Computed values

Formula  Space group  Case  Theory  Result  measured
Bi2S6Sr  P-31m  uniaxial [1-100] strain of -1%  HSE06  calculated direct band gap 0.872 eV; E(ε) − E(0) 0.307 meV per atom; uniaxial stress σ (positive in tension) -0.352 GPa  -
BeCa2O3  Imm2  -  HISS  calculated direct band gap 5.132 eV  -
HgMg2Te5Zn2  R3m  -  AM05  calculated direct band gap 0.967 eV  -
Al2B3N4P  Imm2  -  HISS  calculated direct band gap 2.571 eV  -
SnCl2  C2/m  +1.2% biaxial strain in the (100) plane  TASK  calculated direct band gap 3.617 eV  unstrained SnCl2 (Pnma): band gap = 3.9 eV
BGaNP  Pmc2_1  -  PBEsol+D3  calculated direct band gap 0.563 eV  -
Sc4Y3N7  R3m  -  GW (G₀W₀@r2SCAN)  calculated direct band gap 1.356 eV  -
MgPb3S5Sn  R3m  uniaxial [0001] strain of -2.4%  PBE0-1/3  calculated direct band gap 1.539 eV; E(ε) − E(0) 3.024 meV per atom; uniaxial stress σ (positive in tension) -1.628 GPa  -
GaInS3  Cmc2_1  -  HSE06+D3(BJ)  calculated direct band gap 2.989 eV  GaInS3 (P61): band gap = 2.73 eV (imaging spectroscopic ellipsometry)
MoN2  P-6m2  biaxial ε∥ = -1%, (0001) plane  PBEsol  calculated direct band gap 1.275 eV  -
Ga2InN4Y  I-4  -  r2SCAN  calculated direct band gap 1.916 eV  -
KF  Fm-3m  +1.6% biaxial strain in the (111) plane  HSE06  calculated direct band gap 7.967 eV; E(ε) − E(0) 1.322 meV per atom; ⟨σ∥⟩ (tension positive) 0.807 GPa  unstrained KF (rock-salt, Fm-3m): band gap = 11.0 eV (approximate)